Calculated properties

Compound  Symmetry  Case  Method  Remark  Result  experimental value
Cs2SO4  Pnma  -  GGA-PBE  the highest of several in any direction  zone-center LO phonon frequency 1100 cm^-1  -
NaH (sodium hydride)  Fm-3m  -  rev-vdW-DF2  -  theoretical minimum direct band gap 4.70 eV  -
Cr5Se8Tl  C2/m  on the r2SCAN structure  r2SCAN with independent particles and HSE06's gap, where absorption reaches 1 per μm  by direct transitions alone, 0.33 eV above the indirect gap  theoretical optical energy gap 1.21 eV  -
β-lithium gallate  -  -  r2SCANh  -  low-frequency dielectric constant 6.5  static permittivity = 8.5 (for longitudinal-wave transducer element)
CeB4  P4/mbm  -  r2SCAN+D4  -  average volume per atom 10.4 Å³/atom  volume = 10.62 Å³/atom (diffraction)
rock-salt lithium chloride  Fm-3m  -  PBE0  -  average volume per atom 16.7 Å³/atom  volume = 17.00 Å³/atom (diffraction)
CdIn2S4 (cadmium indium sulfide)  Fd-3m  -  HSE06+D3  -  theoretical minimum direct band gap 2.62 eV  smallest direct gap = 2.47 eV (300 K, photovoltaic effect)
MnNi  P4/mmm  -  BLYP  -  formation enthalpy -0.16 eV atom⁻¹  -
LaPdBi  F-43m  -  HSE  -  C33 134 GPa; C44 33.1 GPa; C66 33.1 GPa  -
rhombohedral Bi2Se3  R-3m  -  PBE+D3, Reuss's bound, as under hydrostatic pressure  -  bulk modulus 35 GPa  bulk modulus = 53 GPa (rhombohedral tetradymite, 300 K, high-pressure powder XRD)
filled skutterudite CeFe4P12  -  -  revPBE  -  net magnetization 0.00 μ_B/atom  -
stibnite antimony trisulfide  -  -  LAK  without LO-TO splitting  highest optical phonon frequency at Γ 351 cm^-1  -
Ir3La  R-3m  -  HSEsol  -  formation enthalpy -0.56 eV atom⁻¹  -
spinel silver tungstate  -  -  LAK  -  formation enthalpy -1.60 eV atom⁻¹  Ag2WO4 (phase not stated): formation enthalpy = -221.2 kcal/mol (298 K)
LiF (lithium fluoride)  -  -  optB88-vdW  -  C33 127 GPa; C44 63.5 GPa; C66 63.5 GPa  C44 = 62.8 GPa (single crystal, 300 K, adiabatic)
CrP4 (chromium tetraphosphide)  C2/c  -  DFT-LDA  -  theoretical VBM–CBM gap 0.00 eV  -
Al20LaTi2  Fd-3m  -  GGA-PBE  -  a 14.754 Å  a = 14.771 Å (298 K, diffraction)
CsCl-type RhY  -  -  rVV10  -  net magnetization 0.00 μ_B/atom  -
K4Nb6O17 (tetrapotassium hexaniobate)  Pna21  -  r²SCAN  -  formation enthalpy -2.81 eV atom⁻¹  -
wurtzite-stannite CdGeLi2S4  -  on the r2SCAN structure  DD-RSH-CAM with spin-orbit coupling  -  theoretical VBM–CBM gap 4.31 eV  band gap = 3.05 eV (powder, diffuse reflectance)
Nd10OSe14  I41/acd  -  r²SCAN  -  a 15.727 Å; lattice constant c 20.797 Å  a = 15.598, c = 20.629 Å (293 K, diffraction)
CaO (calcium oxide)  -  on the r2SCAN structure  QSGW  -  theoretical minimum direct band gap 8.51 eV  smallest direct gap = 6.88 eV (NaCl type, single crystal, 2 K, direct gap at X point)
C40 niobium disilicide  -  -  BLYP  -  average volume per atom 15.5 Å³/atom  volume = 14.60 Å³/atom (diffraction)
K2Se6Sn2Zn  P4/ncc  -  HSE06+D3  -  formation enthalpy -0.85 eV atom⁻¹  -
orthorhombic silver chromate  -  -  optB88-vdW  -  a 10.045 Å; unit-cell edge length b 6.954 Å; lattice constant c 5.588 Å  a = 10.065, b = 7.013, c = 5.538 Å (powder X-ray diffraction, on the paper's own axes)
hcp Mg  P63/mmc  -  GGA-PBEsol  without LO-TO splitting  highest optical phonon frequency at Γ 253 cm^-1  highest zone-centre phonon = 7.23 THz (hcp, 290 K, Γ3+ mode, from force-constant fit to measured phonon data)
Bi2O2Se (bismuth oxyselenide)  I4/mmm  -  RPBE  -  average volume per atom 19.7 Å³/atom  volume = 18.49 Å³/atom (diffraction)
vacancy-ordered double perovskite rubidium hexabromostannate  -  -  vdW-DF-cx  -  formation enthalpy -1.25 eV atom⁻¹  -
H-phase CSTi2  -  -  HSE06+D3  -  C33 436 GPa; C44 208 GPa; C66 139 GPa  -
MnPS3  C2/m  -  rev-vdW-DF2  in its own antiferromagnetic order  net magnetization 0.00 μ_B/atom  -
ordered In0.5Al0.5P  I-42d  -  BLYP  -  a 5.813 Å; lattice constant c 11.554 Å  -
CdI6Tl4  P4/mnc  -  BLYP  it relaxed far from the starting structure  average volume per atom 49.1 Å³/atom  volume = 37.19 Å³/atom (293 K, diffraction)